{"formula": "L12 La3In", "xc": "r2SCAN+rVV10", "shear modulus [GPa]": 23, "elastic modulus [GPa]": 57}
{"formula": "orthorhombic Y2Co3Al9(010) surface", "sg": "Cmcm", "case": "non-spin-polarized", "xc": "r²SCAN", "γ_surf [J m-2]": 1.73}
{"formula": "stannite-type Cu2HgSnTe4", "xc": "r2SCAN+rVV10", "mass per unit volume [g/cm³]": 6.68, "energy relative to the most stable decomposition products [meV per atom]": 2, "E_coh [eV per atom]": 2.98, "expt.": "density 6.81 g/cm³ (tetragonal, calculated from lattice parameters, X-ray diffraction)"}
{"formula": "orthorhombic SrPbO3", "sg": "Pnma", "xc": "r2SCAN+rVV10", "V/N [Å3/atom]": 14.7, "expt.": "volume 14.54 Å³/atom (diffraction)"}
{"formula": "spinel-type HgAl2Se4", "xc": "r2SCANh", "formation enthalpy [eV per atom]": -0.81}
{"formula": "hexagonal HfCuGa", "sg": "P63/mmc", "xc": "GGA-PBEsol", "shear modulus [GPa]": 77, "elastic modulus [GPa]": 195}
{"formula": "tetragonal Ti4ZnGa11(114) surface", "sg": "P4mm", "xc": "r²SCAN", "γ_surf [J m-2]": 1.14}
{"formula": "WMoO4", "sg": "P-1", "xc": "r2SCAN+rVV10", "max. atomic moment [μB]": 0.47, "saturation magnetization [T]": 0.00, "Fermi-level spin polarization magnitude [%]": 0.00}
{"formula": "tetragonal In2AlAs3", "sg": "I-4m2", "xc": "r²SCAN", "V/N [Å3/atom]": 26.4}
{"formula": "tetragonal ZrTa2N", "sg": "P4/nmm", "xc": "r²SCAN", "shear modulus [GPa]": 81, "elastic modulus [GPa]": 216}
{"formula": "ScTaGe", "sg": "I4/mmm", "xc": "r²SCAN", "remark": "the magnetic order is undecided", "magnetic moment [μ_B/atom]": 0.00}
{"formula": "monoclinic HgCdO2", "sg": "C2/m", "xc": "r2SCAN+rVV10", "computed band gap Eg [eV]": 1.05}
{"formula": "monoclinic Ti2Ta2C3(001) surface", "sg": "C2/m", "xc": "the study of adsorption in HSE06+D4 (starting from r2SCAN's structures)", "energy of adsorption of CO from the D4-corrected HSE06 hybrid functional [eV]": -2.36}
{"formula": "tetragonal RuO2", "sg": "P42/mnm", "xc": "GGA-PBEsol", "computed band gap Eg [eV]": 0.00, "expt.": "band gap 0 eV (a metal, no gap)"}
{"formula": "FePO4·H2O", "sg": "C2/c", "xc": "r2SCAN+U", "mass per unit volume [g/cm³]": 3.19, "energy relative to the most stable decomposition products [meV per atom]": -6}
{"formula": "orthorhombic Ba2Al3Si(010) surface", "sg": "Pmm2", "xc": "r²SCAN", "WF [eV]": 2.42}
{"formula": "tetragonal FeCuSb", "sg": "P4/nmm", "xc": "r²SCAN", "elongation of the Wulff polyhedron": 1, "equilibrium morphology flatness": 2.016, "fraction of the Wulff shape covered by the predominant {hkl} family [%]": 37, "surface energy weighted by Wulff facet area fractions [J m-2]": 0.75, "formation energy of a 5 nm nanoparticle [eV per atom]": 0.148, "equilibrium crystal shape (ECS) sphericity Ψ": 0.88}
{"formula": "trigonal SmCuZnAs2", "sg": "P3m1", "xc": "r²SCAN", "V/N [Å3/atom]": 20.0}
{"formula": "orthorhombic Ba2ZnSe3", "sg": "Pnma", "xc": "G0W0 from r2SCAN (with r2SCAN's spin-orbit coupling added)", "computed smallest direct gap from G0W0 with spin-orbit coupling [eV]": 3.10, "computed difference between the direct and fundamental band gaps (G0W0+SOC) [eV]": 0.00}
{"formula": "orthorhombic TiNbOs(001) surface", "sg": "Cmcm", "xc": "r²SCAN", "WF [eV]": 4.54}
{"formula": "cubic Fe2IrGa", "sg": "F-43m", "case": "double counting: fixed, kelvin: 600", "xc": "r2SCAN+DMFT at 600 K with a fixed double counting, paramagnetic", "DMFT bandgap Eg in the PM phase [eV]": 0.0, "largest dynamically screened local magnetic moment along a single axis in the paramagnetic phase (DMFT) [μB]": 2.53, "maximum root-mean-square z component of the instantaneous local moment in DMFT [μB]": 2.78}
{"formula": "triclinic Ba16Al31AsO64", "sg": "P1", "xc": "HSE06", "computed band gap in the presence of spin-orbit coupling [eV]": 4.21}
{"formula": "monoclinic ReGe2", "sg": "C2/m", "xc": "r²SCAN", "V/N [Å3/atom]": 16.1}
{"formula": "orthorhombic Pd3Se(112) surface", "sg": "Cmcm", "xc": "r2SCAN+rVV10", "WF [eV]": 5.10}
{"formula": "orthorhombic Hf3BN2(010) surface", "sg": "Immm", "xc": "RPBE", "remark": "on (010), next to B and Hf, at a higher saddle than the lowest, with the bond at 1.30 Å", "RPBE transition-state energy for N2 dissociation [eV]": 1.315}
{"formula": "CaNbO4", "sg": "P-1", "xc": "HSEsol", "V/N [Å3/atom]": 13.8}
{"formula": "DyAsTe", "sg": "Pnma", "xc": "HSE06+D3", "remark": "4f moments left out", "magnetic moment [μ_B/atom]": 0.00}
{"formula": "orthorhombic Mo3Ir5(100) surface", "sg": "Amm2", "xc": "RPA, on RPBE's structures", "RPA adsorption energy of CO [eV]": -1.63}
{"formula": "InP", "xc": "r²SCAN", "shear modulus [GPa]": 34.3, "elastic modulus [GPa]": 88.2, "expt.": "shear modulus 36.5 GPa (zincblende, isotropic polycrystal average), Young's modulus 86 GPa"}
{"formula": "Cu3Au-type Pt3Ge", "xc": "r²SCAN", "shear modulus [GPa]": 52, "elastic modulus [GPa]": 146}
{"formula": "Sr5Bi3", "sg": "P63/mcm", "xc": "r2SCAN+rVV10", "remark": "the magnetic order is undecided", "magnetic moment [μ_B/atom]": 0.12}
{"formula": "orthorhombic Sr3Pt4In4", "sg": "Immm", "xc": "r²SCAN", "K0 [GPa]": 79}